DFT results

layered lithium niobite (ε_[11-20] = -3.6%, uniaxial) was studied in SevenNet-0 (machine-learned potential), where its volume per atom equals 10 Å³ per atom. Measurements on unstrained LiNbO2 (P63/mmc) find a volume of 9.66 Å³/atom (diffraction).
titanium nitride bromide [R-3m] was studied in PET-OMat-S+D3(BJ) (machine-learned potential), where its volume per atom equals 16 Å³ per atom. When TiNBr (Pmmn) is measured, the volume is 18.26 Å³/atom (diffraction).
Within DFT-PBEsol, CaVCrB6 [Imm2] (+0.8% equibiaxial strain in (001)) is found to have a volume per atom of 9 Å³ per atom.
Within DFT-r2SCAN, BC2V6 [R-3] is found to have a volume per atom of 11 Å³ per atom.
ZrSiC2 [R3m] was studied in DFT-PBEsol, where its volume per atom equals 13 Å³ per atom.
Within PET-OMat-S (machine-learned potential), Ba2ZnO3 [Immm] (ε_[100] = -1%, uniaxial) is found to have a volume per atom of 18 Å³ per atom. When unstrained Ba2ZnO3 (C2/c) is measured, the volume is 17.36 Å³/atom (diffraction).
Ti2Mo8AlNi [P-1] was studied in r2SCAN+rVV10, where its volume per atom equals 15 Å³ per atom.
Within CHGNet 0.3.0 (machine-learned potential), RuGe [P63/mmc] (input structure: wurtzite (B4)) is found to have a volume per atom of 19 Å³ per atom.
Within PET-OMat-S (machine-learned potential), FeIr3 [Pm-3m] (ε_[110] = +0.75%, uniaxial) is found to have a volume per atom of 14 Å³ per atom.
Within MACE-MPA-0 (machine-learned potential), Co2NiCu3 [P3m1] is found to have a volume per atom of 11 Å³ per atom.
Within PET-MAD-S 1.6 (machine-learned potential), Pb4SnS3Se2 [I4/mmm] (ε_[110] = -1%, uniaxial) is found to have a volume per atom of 27 Å³ per atom.
Within DFT-PBEsol, Al6N5P [R3] is found to have a volume per atom of 12 Å³ per atom.